Compound  Space group  System  Functional  Remark  Result  observed
orthorhombic Pt4NiRh3Ag  Fmm2, no. 42  -  DFT-r2SCAN  -  mean bond length at the Ni site for 12-fold coordination 2.713 Å  -
tetragonal CrV3  P4/mmm, no. 123  -  MS-B86bl  -  average DOS within approximately ±0.4 eV of the Fermi level 1.382 states/eV per atom  -
TaMoS3Se  Cm  sheet, 3 layers  HSE06+D3(BJ)  -  average DOS within approximately ±0.2 eV of the Fermi level 0.329 states/eV per atom  -
monoclinic ZrHfS2Se2  C2/m, no. 12  -  optB88-vdW  -  effective mass of electrons 0.58 mₑ  -
orthorhombic Tl2CaO4  Cmcm, no. 63  V_Tl (q = 0), 42-site supercell  MS0  doubtful: the moment doesn't fit the electron count, so bands are partly filled on this k-mesh  net spin magnetic moment per cell 2.556 μ_B; maximum local spin moment 0.670 μ_B  -
(11-20) trigonal Al3NiCo2 surface  P3m1, no. 156  slab thickness = 6.7 Å  HISS  doubtful: it includes the strain energy of another functional's geometry  specific surface energy 1.39 J/m2  -
tetragonal GaZn2Sc  P4/mmm, no. 123  -  DFT-HSE06  -  average DOS within approximately ±0.4 eV of the Fermi level 0.448 states/eV per atom  -
(001) orthorhombic MgSi2O5 surface  Cmcm, no. 63  slab thickness = 4.8 Å  r²SCAN+D3(BJ)-ATM  -  specific surface energy 1.15 J/m2  -
tetragonal IrV  -  Co_Ir, 1 out of 16  DFT-PBEsol  -  average DOS within approximately ±0.4 eV of the Fermi level 1.065 states/eV per atom  -
rhombohedral SnSc2MgO6  R3, no. 146  Zn_Mg, 1 out of 4  r²SCANh  -  calculated largest energy gap near the Fermi level 5.212 eV; calculated energy gap between occupied and unoccupied states 5.212 eV  -
kesterite Cu2ZnGeS4  I-4  P substituting for Zn, 1 in 5  DFT-HSE06  -  calculated largest energy gap near the Fermi level 1.135 eV; calculated energy gap between occupied and unoccupied states 1.135 eV; net spin magnetic moment per cell 1 μ_B; maximum local spin moment 0.327 μ_B  undoped Cu2ZnGeS4 (I-4): band gap 2.11 eV (10 K, optical transmission)
trigonal Ce2O2S  P-3m1, no. 164  -  TM  -  net magnetization 0.40 μB per atom  -
chalcopyrite GaCuSe2  -  -  DFT-r2SCAN  -  a-axis length 5.610 Å; unit-cell edge length c 11.10 Å; theoretical density 5.536 g/cm^3; ⟨d_NN⟩ 2.415 Å; shortest interatomic distance 2.409 Å  a = 5.596, c = 11.004 Å (298 K, X-ray diffraction), density 5.45 g/cm³ (chalcopyrite)
Sn4SbP2  R-3m  (10-11) surface, 3.5 Å film  DFT-HSE06  -  average DOS within approximately ±0.2 eV of the Fermi level 0.371 states/eV per atom  -
tetragonal Au2Nb3  I4/mmm, no. 139  Ti_Nb (next to 2 Au and 12 Nb), 1 out of 15  DFT-r2SCAN  -  average DOS within approximately ±0.4 eV of the Fermi level 0.661 states/eV per atom  -
(110) cubic GaPtCoMn surface  F-43m, no. 216  slab thickness = 4.2 Å  DFT (LDA)  -  average DOS within approximately ±0.2 eV of the Fermi level 0.754 states/eV per atom; spin polarization P close to the Fermi level -16.98 %; maximum local spin moment 3.835 μ_B  -